Computed values

W₃Si₂Ge₄ in Fmm2
functional: DFT (PBE)
calculated band gap: 0.00 eV

ordered AgI₀.₅Br₀.₅ in P4/nmm
functional: PBE+D3(BJ)
calculated band gap: 0.82 eV

(112̄0)-oriented ordered HgS₀.₅Se₀.₅ surface in P3m1, 6.4 Å thick layer
functional: HSEsol
calculated band gap: 2.01 eV

HgRu₃C in R3̄m
functional: MS2
calculated band gap: 0.00 eV

SnHfSe₂Te₂ in Pm, free-standing 2D crystal, N = 2 layers
functional: rev-vdW-DF2
calculated band gap: 0.00 eV

magnesium metavanadate (MgV₂O₆) in C2/m, (110) surface plane, 6.4 Å thick layer
functional: PBE+U
calculated band gap: 2.84 eV

lithium metatantalate (LiTaO₃) in C2/m
functional: DFT (PBEsol)
calculated band gap: 4.16 eV
experiment: LiTaO3 (R3c): band gap = 4.53 eV (powder, diffuse reflectance)

Ti₄Pb₃BaO₁₂ in I4mm
functional: DFT (PBE)
calculated band gap: 1.95 eV

(010)-oriented ordered Ge₀.₂₅Si₀.₇₅ surface in Imm2, slab thickness 19.2 Å, H-passivated
functional: HSE06@PBE
calculated band gap: 1.05 eV

PtHf₄S₈TeSe, free-standing 2D crystal
functional: RPBE
calculated band gap: 0.26 eV

(010)-oriented Pb₃Se₂Te surface in C2/c, 19.8 Å thick layer
functional: hybrid DFT (HSE06)
calculated band gap: 0.83 eV

(100)-oriented polar orthorhombic hafnium(IV) oxide surface in Pca2₁, 5.3 Å thick layer
functional: HSE06@PBE
calculated band gap: 5.91 eV
experiment: bulk HfO2 (phase not stated): band gap = 5.65 eV (300 K)

PtLi₂Sb in F4̄3m
functional: DFT (r2SCAN)
calculated band gap: 0.00 eV

B3 aluminium arsenide
functional: WC
calculated band gap: 1.39 eV
experiment: band gap = 2.16 eV

In2PSb in R3m
functional: DFT (LDA)
calculated band gap: 0.00 eV

(100)-oriented ordered PtGe₀.₅Si₀.₅ surface in Pmma, 9.8 Å thick layer
functional: LDA (VWN)
calculated band gap: 0.00 eV

Cs2SnBrClI4 in I4mm
functional: HSE06@PBE
calculated band gap: 1.02 eV

HfThSi2O8 in I-4m2, (100) surface, 10.3 Å film
functional: hybrid DFT (HSE06)
calculated band gap: 5.79 eV

(112̄0)-oriented ferroelectric lithium metaniobate surface in R3c, 5.1 Å thick layer
functional: DFT (PBE)
calculated band gap: 3.62 eV
experiment: bulk LiNbO3 (R3c): optical gap = 3.8 eV (single crystal, onset of fundamental absorption, approximate)

(101̄0)-oriented wurtzite magnesium monoxide surface in P6₃mc, 8.6 Å thick layer
functional: DFT (PBE)
calculated band gap: 2.78 eV
experiment: bulk MgO (Fm-3m): band gap = 7.6 eV

(100)-oriented ordered HgSe₀.₈Te₀.₂ surface in I4̄m2, 4.4 Å thick layer
functional: hybrid DFT (HSE06)
calculated band gap: 1.75 eV

(112̄0)-oriented PbSiGe₂ surface in P3m1, 4.2 Å thick layer
functional: DFT (PBEsol)
calculated band gap: 0.37 eV

GeSb2Se2Te2 in R3m, sheet, 1 layer
functional: hybrid DFT (HSE06)
calculated band gap: 0.31 eV

(112̄0)-oriented Zn₃MgS₂Se₂ surface in P3m1, 4.0 Å thick layer
functional: PBEsol+D3(BJ)
calculated band gap: 3.23 eV

PdCo₆ in C2/m
functional: vdW-DF-C09
calculated band gap: 0.00 eV

(001)-oriented Pt2Mo-type Ni₂Mo surface, 3.8 Å thick layer
functional: DFT (PBE)
calculated band gap: 0.00 eV

(010)-oriented ordered PbS₀.₈Te₀.₂ surface in C2/m, 6.5 Å thick layer
functional: hybrid DFT (HSE06)
calculated band gap: 0.72 eV

LiY3S3Se2 in P-62m
functional: DFT (LDA)
calculated band gap: 2.01 eV

rubidium tetrahydridoborate (RbBH₄), (001)-cut slab, thickness t ≈ 10 Å (ordered-cell indices)
functional: DFT (r2SCAN)
calculated band gap: 6.38 eV

TiSiO4 in Cmmm
functional: hybrid DFT (HSE06)
calculated band gap: 2.60 eV

(110)-oriented B2 CdSc surface, 9.9 Å thick layer
functional: DFT (PBE)
calculated band gap: 0.00 eV

α-cristobalite SiO2 in P41212, (001) surface, 8.8 Å film
functional: DFT (LDA)
calculated band gap: 3.67 eV
experiment: bulk SiO2 (quartz, P3121): band gap = 9.0 eV (approximate)